When chalcopyrite ZnGeSb2 in I-42d is calculated with DFT (PBEsol), the energy of formation is 0.03 eV per atom.
We ran DFT (PBEsol) on LiInO2 in I-42d and found that its static permittivity is 8.4.
We ran DFT (r2SCAN) on CsCuC2 in P4/mmm and found that its lowest optical phonon at the zone centre (negative if imaginary) is 28.69 cm⁻¹.
When Al4AsBi3 in Pmm2 is calculated with hybrid DFT (HSE06), the mean electron mass is 0.04 electron masses.
We ran SevenNet-l3i5 (machine-learned potential) on ordered In0.75Ga0.25P0.25Sb0.75 in Pm (+1.5% [001]/[010] shear strain) and found that its energy relative to the unstrained cell is 0.393 meV/atom and its shear stress is 0.260 GPa.
When Ti4GaSnN2 in P-6m2 (at the lattice parameters of Zr4GaSnN2) is calculated with DFT (PBEsol), the resistivity at 300 K is 50.4 μΩ cm.
We ran DFT (r2SCAN) on CsCl-type TiRu (+4.5% [001]/[110] shear strain) (remark: without LO-TO splitting) and found that its top optical phonon is 241 cm⁻¹.
When AgHg2I5 in P1 is calculated with r2SCAN+D3(BJ)-ATM, the calculated band gap is 1.87 eV.
When TiIrCoAl in F-43m (external pressure of 8 GPa) is calculated with SevenNet-l3i5 (machine-learned potential) (remark: without LO-TO splitting), the top optical phonon is 277 cm⁻¹.
We ran DFT (PBEsol) on AcZn2PN4 in I-42m ((100)-plane biaxial strain: +2.25%) and found that its calculated smallest direct gap is 1.655 eV.
We ran r2SCAN+D3(BJ)-ATM on YCuSe2 in C2/m and found that its mean electron mass is 0.91 electron masses.
We ran PET-MAD-S 1.6 (machine-learned potential) on Mg4CuGa in I422 (+3% biaxial strain in the (100) plane, other dimensions held) and found that its lowest optical phonon at the zone centre (negative if imaginary) is 107.9 cm⁻¹.
When ScAlTa2O8 in P2/m is calculated with DFT (PBEsol), the energy of formation is -3.07 eV per atom.
When ordered Mg0.875Zn0.125O in Pmmm is calculated with PBEsol+D3, the calculated smallest direct gap is 4.023 eV.
We ran DFT (r2SCAN) on ScZrCo4 in F-43m and found that its volume is 13.1 Å³ per atom.
We ran DFT (r2SCAN) on TiAu2Zn in P4/mmm (at the lattice parameters of ScAu2Zn) (remark: doubtful) and found that its Drude plasma energy (along c) is 5.287 eV.
When YAg in Pm-3m is calculated with DFT (PBEsol), the bulk modulus is 76 GPa. In the lab, it shows a bulk modulus of 70.1 GPa (single crystal, from measured single-crystal elastic constants).
We ran hybrid DFT (HSE06) on Zn2Hg2SSeTe2 in Fmm2 and found that its hole mass (harmonic mean over directions) is 0.152 m_e and its energy of mixing from Hg4SSeTe2 and Zn4SSeTe2 in the I-42m structure is 10.82 meV/atom.
When skippenite (Bi2Se2Te) (+1.2% [1-100]/[11-20] shear strain) is calculated with r2SCAN+rVV10, the calculated smallest direct gap is 0.963 eV. When unstrained Bi2Se2Te (alloy, R-3m) is measured, the band gap is 0.25 eV (ARPES at 10-80 K).
When VFeF6 in R-3 (+2% biaxial (0001) strain at constant perpendicular cell length) is calculated with optB88-vdW, the net moment is 0.38 μB per atom.
We ran DFT (PBEsol) on ordered Ga0.4Al0.6As in Cm (-2.4% [100] uniaxial strain, lateral dimensions fixed) (remark: without LO-TO splitting) and found that its top optical phonon is 374 cm⁻¹.
We ran DFT-LDA on Li2InGaSe4 in I-4 and found that its calculated band gap is 1.71 eV.
When ordered Cd0.75Zn0.25Te in P-4m2 is calculated with BLYP, the calculated band gap is 0.32 eV.
We ran BEEF-vdW on Ag2HgSnS3Se in Cm (uniaxial strain ∥ [010]: +2%) and found that its volume is 27.3 Å³ per atom.
We ran DFT (r2SCAN) on Ag4TiTe4 in I-42m and found that its lowest optical phonon at the zone centre (negative if imaginary) is 30.90 cm⁻¹.
We ran hybrid DFT (HSE06) on ordered Ba1.5Sr0.5AuO2I in Cm and found that its calculated band gap is 3.43 eV.
We ran hybrid DFT (HSE06) on Cd2HgSnS4 in Pmm2 and found that its energy of formation is -0.45 eV per atom.
When Zn5CdTe5Se in Cm is calculated with DFT (PBEsol), the hole mass (harmonic mean over directions) is 0.216 m_e, the shear modulus (Hill average) is 21.85 GPa, the Young's modulus (Hill average) is 57.17 GPa, the highest zone-centre vibration of the computed cell is 194.8 cm⁻¹, the energy of mixing from Cd6Te5Se and Zn6Te5Se in the Cm structure is 10.90 meV/atom and the Poisson's ratio (Hill average) is 0.308.
When Mg4S3Te in Cm is calculated with rVV10 (remark: doubtful: it includes the strain energy of another functional's geometry), the energy of formation is -1.36 eV per atom.
When Mg5InAl in P4/mmm is calculated with SevenNet-0 (machine-learned potential) (remark: without LO-TO splitting), the top optical phonon is 248 cm⁻¹.
We ran DFT (PBEsol) on Sr2CuGa3 in P-6m2 and found that its elastic constant C33 is 43.74 GPa, its elastic constant C44 is 27.56 GPa, its Drude plasma energy (mean over directions) is 4.582 eV, its Drude plasma energy (in the basal plane) is 4.793 eV, its Drude plasma energy (along c) is 4.129 eV and its resistivity times mean free path, ρλ (mean over directions) is 12.09 10⁻¹⁶ Ω m².
We ran DFT-LDA on BaPbTe2 in R-3m and found that its lowest optical phonon at the zone centre (negative if imaginary) is 49.53 cm⁻¹.